First-principles data

Compound & Symmetry & Case & Functional & Remark & Result & lab value \\
\hline
ordered MgSn$_{0.5}$Si$_{0.5}$N$_{2}$ & I$\bar{4}$ & -3% biaxial strain in the (100) plane & MACE-MPA-0+D3(BJ) (machine-learned potential) & - & volume 12.0 Å3/atom & - \\
NbSiC2 & P3m1 & - & DFT (PBE) & - & volumetric mass density 4.852 g/cm³; mean nearest-neighbour (NN) spacing 1.973 Å; unit-cell parameter a 3.233 Å; lattice parameter c 10.97 Å; ⟨d$_{NN}$⟩ (Nb site, 4-fold coordination) 2.076 Å & - \\
zinc-blende SnC & - & - & MACE-MPA-0 (machine-learned potential) & - & bulk elastic modulus 134 GPa & - \\
CaGaSiH & P3m1 & - & PBE+D3 & - & volume 16.9 Å3/atom & volume 17.26 Å³/atom (diffraction) \\
HfBaSi3O9 & P-6c2, #188 & - & mBJ & - & electron band mass 2.47 m_e & - \\
Li$_{4}$AgBr$_{5}$ & I4/mmm & - & vdW-DF-cx & - & electron band mass 0.36 m_e & - \\
HfPtS$_{4}$ & P2/m & +2% biaxial strain in the (100) plane & PBE+D3(BJ) & - & ΔE vs. the undeformed cell 6.728 meV atom⁻¹; mean biaxial stress (tension positive) 2.786 GPa & - \\
orthorhombic NiGe & - & - & r2SCAN meta-GGA & - & density of states within about 0.2 eV of the Fermi energy 0.279 states/eV per atom & - \\
Ru$_{4}$RhCo$_{3}$ & Pmm2 & -1% biaxial strain in the (001) plane & DFT (PBEsol) & - & density of states within about 0.2 eV of the Fermi energy 1.182 states/eV per atom; spin polarization near the Fermi level 1.54 %; maximum site-projected spin moment 0.929 μB; ΔE vs. the undeformed cell 4.675 meV atom⁻¹; mean biaxial stress (tension positive) -5.964 GPa & - \\
perovskite LaVO$_{3}$ & Pnma & spins alternating (110) planes & DFT (PBE) & - & computed energy gap 0.00 eV & LaVO3 (Pnma): optical gap 1.0 eV (indirect absorption edge, approximate) \\
ordered Ta$_{0.5}$Nb$_{0.5}$C & P4/mmm & - & TPSS & - & density of states within about 0.2 eV of the Fermi energy 0.328 states/eV per atom; average electron speed at the Fermi level 8.752 10⁵ m/s & - \\
SnGe7 & Cm & +2.25% shear strain between [010] and [100] & PET-OMat-S (machine-learned potential) & - & ΔE vs. the undeformed cell 1.178 meV atom⁻¹; shear stress 0.653 GPa & - \\
Cu$_{2}$AgSn & Fm$\bar{3}$m & +0.75% biaxial strain in the (001) plane & WC & - & density of states within about 0.2 eV of the Fermi energy 0.212 states/eV per atom; average electron speed at the Fermi level 12.46 10⁵ m/s; ΔE vs. the undeformed cell 0.165 meV atom⁻¹; mean biaxial stress (tension positive) 0.292 GPa & - \\
Al$_{7}$CCl$_{12}$ & R$\bar{3}$ & at 8 GPa & PW91 & - & density of states within about 0.4 eV of the Fermi energy 0.221 states/eV per atom & - \\
BaCdSn$_{2}$ & Amm2 & - & DFT (PBE) & - & density of states within about 0.2 eV of the Fermi energy 0.441 states/eV per atom & - \\
Ba$_{2}$NbTiO$_{6}$ & P4/mmm & -2% biaxial strain in the (110) plane & DFT (PBEsol) & - & ε$_{zz}$ (z normal to the (110) plane) 1.401 % & - \\
YScAlN$_{3}$ & Imm2 & - & MACE-MPA-0+D3(BJ) (machine-learned potential) & - & volume 11.4 Å3/atom & - \\
Ga$_{2}$Ge$_{4}$O$_{11}$ & P$\bar{1}$ & on the lattice of In2Ge4O11 & rev-vdW-DF2 & - & electron band mass 0.34 m_e & - \\
ordered Ba$_{1.5}$Sr$_{1.5}$MnN$_{3}$ & P$\bar{6}$ & +1.5% biaxial strain in the (0001) plane & DFT (PBEsol) & - & volume 21.0 Å3/atom & - \\
MnCoP2O7 & C2 & - & PBE+U & - & formation energy -2.42 eV per atom & - \\
α-Ti & P63/mmc & +1.5% uniaxial strain along [0001] & GFN1-xTB (tight binding) & without LO-TO splitting & maximum zone-center phonon frequency (no LO-TO splitting) 300 cm^-1 & - \\
Ti$_{4}$TaC$_{5}$ & R$\bar{3}$m & - & PET-OMat-S (machine-learned potential) & - & bulk elastic modulus 258 GPa & - \\
ordered Si$_{0.5}$Ge$_{0.5}$ & P3m1 & +2.4% uniaxial strain along [11-20] & DFT-LDA & - & volume 20.9 Å3/atom & - \\
TiO2 & P3121 & +0.5% uniaxial strain along [0001] & DFT (PBE) & - & mean transverse normal strain -0.214 % & - \\
BiSbSeTe2 & C2/m & C2/m order with 67% unlike pairs & DFT-LDA & - & ΔE relative to the C2/m ordered structure (56% unlike pairs) 0.756 meV atom⁻¹ & - \\
HoMn$_{4}$As$_{12}$ & Im$\bar{3}$ & - & DFT (PBE) & - & formation energy -0.27 eV per atom & - \\
Zn2SSe & P3m1 & - & DFT (PBEsol) & - & volume 20.8 Å3/atom & - \\
hexagonal FeTe & P63/mmc & - & DFT (PBEsol) & - & volume 17.3 Å3/atom & volume 17.67 Å³/atom (diffraction) \\
TlBiS2 & R-3m & - & PW91 & - & computed energy gap 0.41 eV & band gap 0.4 eV \\
NiAs$_{2}$O$_{6}$ & P$\bar{3}$1m & +1% biaxial strain in the (0001) plane & DFT (PBE) & - & ε$_{zz}$ (z normal to the (0001) plane) -0.643 % & - \\
SnGeSb4Te8 & C2/m & +2% biaxial strain in the (100) plane, other dimensions held & rev-vdW-DF2 & - & computed energy gap 0.16 eV & - \\
InGa$_{2}$As$_{3}$ & P3m1 & - & HSE03 & - & computed energy gap 0.49 eV & - \\